{"compound": "chalcopyrite-type ZnSnSb2", "system": "(1 1 0) face, 6.8 Å film", "method": "DFT-HSE06", "ionisation energy [eV]": 4.91}
{"compound": "W3MoSe8", "space_group": "Pmm2", "method": "HSEsol", "remark": "doubtful: the step to a band edge, which was taken from another method's bands, may not hold here", "calculated maximum gap around the Fermi energy [eV]": 1.290, "calculated occupied-unoccupied gap [eV]": 1.290}
{"compound": "LiCuO2", "space_group": "C2/m", "system": "(1 0 0) face, 5.0 Å film", "method": "SevenNet-0 (machine-learned potential)", "E_surf [J/m²]": 0.19}
{"compound": "rutile (TiO2)", "system": "P atom occupying an O lattice site (P_{O}), 1 in 16", "method": "DFT-r2SCAN", "net spin magnetization integrated over the cell [μB]": 1, "max. atomic spin moment m_s [μB]": 0.399}
{"compound": "4H-ZnS", "system": "(11-20) face, 7.6 Å film", "method": "DFT (LDA)", "remark": "doubtful: it includes the strain energy of another functional's geometry", "E_surf [J/m²]": 0.62}
{"compound": "Ga4As3P", "space_group": "P-43m", "system": "neutral vacancy on the P sublattice (V_{P}), 32-atom cell, from the pure elements", "method": "PET-OMat-S (machine-learned potential)", "defect formation enthalpy ΔH_f [eV]": 3.15}
{"compound": "WMoSi4", "space_group": "P2_1/m", "method": "DFT-PBEsol", "formation energy [eV/atom]": -0.53}
{"compound": "MgGeN2", "space_group": "R-3m", "method": "DFT-PBEsol", "formation energy [eV/atom]": -0.50}
{"compound": "GaS", "space_group": "R-3m", "system": "two-dimensional (2D) nanosheet, 3 layers", "observed": "GaS (3-layer polytype, R-3m): band gap 2.55 eV (film, room-temperature photoluminescence)", "method": "HSE06@PBE", "calculated E_g (direct) [eV]": 2.730}
{"compound": "AgCu2AuSn2", "space_group": "I4mm", "system": "(1 0 0) face, 8.2 Å film", "method": "PET-OMAD-S (machine-learned potential)", "E_surf [J/m²]": 0.93}
{"compound": "MnCoP", "space_group": "Pnma", "system": "(0 1 0) face, 6.9 Å film", "method": "DFT-PBE", "WF [eV]": 4.54}
{"compound": "ThSc3", "space_group": "Pm-3m", "method": "DFT-PBEsol", "remark": "doubtful", "average DOS within approximately ±0.4 eV of the Fermi level [states/eV per atom]": 1.460, "mixing energy relative to Th and Sc in the Fm-3m structure [meV per atom]": -1.805}